Simulation summary

As measured, Ag2BaGeS4 (I-42m) has a volume of 23.36 Å³/atom (diffraction). According to PET-OMAD-S (machine-learned potential), Ag2BaGeS4 [I222] has a V/N of 22.9 Å3/atom.

According to PET-OMat-S (machine-learned potential), Co2Cu3NiAl6 [Pm] (+3% uniaxial strain along [001]) has a V/N of 12.6 Å3/atom.

At the PBEsol level, NbCo [Pnma] shows a V/N of 13.6 Å3/atom.

At the rev-vdW-DF2 level, carbon diselenide [P4_2/mnm] shows a V/N of 30.5 Å3/atom.